Calculations on Hg2 P2 Se6 in R-3 with DFT-r2SCAN yield an average electron effective mass of 0.19 mₑ.
In experiments on Ga2S3 (Cc), the volume is 21.34 Å³/atom (294 K, diffraction). With r²SCAN+rVV10, we obtain for Ga2S3 in C2221 (no spin) a cell volume per atom of 21.1 Å^3/atom.
With rev-vdW-DF2, we obtain for Cl9 Cu5 Li12 in Amm2 a cell volume per atom of 15.8 Å^3/atom.
Calculations on K1 O3 Tc1 in Pm-3m (wavelength: 633, thickness: 20) with PBEsol, for the best-conducting or the mean polarisation yield a lowest plasmon energy (best-conducting or mean polarization) of 2.07 eV.
Calculations on TiSnO4 in C2/m with DFT-HSE06 yield a computed band gap of 4.66 eV.
Calculations on Ag4 Cs3 Rb1 in Im-3m with DFT-HSE06 yield a computed band gap of 0.00 eV.
Calculations on K1 O4 Rb1 W1 in C2/m with DFT-r2SCAN yield an ion-clamped dielectric constant of 2.54, a lowest zone-centre optical mode frequency of 39 cm^-1 and a highest zone-centre phonon wavenumber with the longitudinal-optical (LO) correction of 939 cm^-1.
With DFT-HSE06, we obtain for Pd1 Rb4 S1 in I41/amd a computed min. direct gap of 1.44 eV.
Calculations on Sm3NbO7 in Amm2 with DFT-r2SCAN yield a hydrostatic piezoelectric charge coefficient of 10.3 pC/N, a lowest principal piezoelectric d coefficient (E ∥ polar axis) of -6.6 pC/N, a max. piezoelectric shear coefficient d_shear of 19.5 pC/N and a max. thickness-shear k² of 9.4 %.
Calculations on As2 Ca1 in I4/mmm with r²SCAN+rVV10 yield a total magnetic moment per atom of 0.00 Bohr magnetons per atom.
Calculations on Bi1 K2 O4 Sc1 in C2/m with DFT-r2SCAN yield a formation energy from the elements of -2.17 eV per atom.
Calculations on Hg1 Pb1 Sn1 Te3 in R3m with r²SCAN, of the electrons alone, at long wavelengths yield an optical anisotropy Δn of 0.320 and an index of refraction (n) of 4.474.
Calculations on Ru2 Te2 Y3 in R-3m with DFT-r2SCAN yield a Fermi velocity (RMS average) of 3.59 10⁵ m/s and a ratio of the second-smallest to the smallest plasma frequency of 1.5.
Calculations on C1 Cs1 O3 Tl1 in P3m1 with DFT-r2SCAN yield a crystal density of 5.17 g/cm³, an E_compound − E_competing phases of 56 meV per atom and a cohesive energy of the solid of 4.65 eV per atom.
Calculations on As1 P1 Pd1 in C2 with DFT-r2SCAN yield an ion-clamped dielectric constant of 20.55.
When GaAs (F-43m) is measured, the electron mass is 0.065 m_e (Gamma valley). With r²SCAN+rVV10, we obtain for wurtzite GaAs in P63mc an average electron effective mass of 0.09 mₑ.
Calculations on 1T-CoTe2 with isotropic Eliashberg theory in PBEsol yield a superconducting Tc within the isotropic approximation to Eliashberg theory of 0.7 K.
With DFT-r2SCAN, we obtain for Hg1 In1 Nb4 Ti2 in P4/mmm a crystal density of 8.83 g/cm³, an E_compound − E_competing phases of 5 meV per atom and a total density of states (TDOS) at EF of 0.84 per eV per atom.
Calculations on tetragonal CsSnBr3 with DFT-r2SCAN yield a cell volume per atom of 39.2 Å^3/atom.
Calculations on Bi2 I1 La1 O4 in P4/mmm with r²SCAN+rVV10 yield a computed min. direct gap of 2.07 eV.
Calculations on Ag1 Na1 Sb1 in P4/nmm with DFT-PBEsol yield a smallest principal value of the phonon-limited resistivity tensor at 300 K of 18.73 micro-ohm cm, a resistivity anisotropy ρ_max/ρ_min of 2.84, a ρph(77 K) from Ziman's resistivity formula of 5.12 micro-ohm cm, a temperature coefficient of the phonon-limited resistivity at 300 K of 0.34 % per K, a Drude relaxation time at 300 K of 12.0 fs and a PBEsol plasma energy of 4.14 eV.
Calculations on BaScPt2Bi2 in P3m1 with r²SCAN+rVV10 yield a crystal density of 10.15 g/cm³, an E_compound − E_competing phases of 107 meV per atom, a cohesive energy of the solid of 4.89 eV per atom and a total density of states (TDOS) at EF of 0.35 per eV per atom.
With DFT-PBE, we obtain for K1 Rh1 S1 Se1 in P3m1 a crystal density of 4.74 g/cm³, an E_compound − E_competing phases of -16 meV per atom and a cohesive energy of the solid of 3.80 eV per atom.
Calculations on Ga2 K2 O7 Sb2 in P-3m1 with DFT-HSE06 yield a computed band gap of 4.35 eV.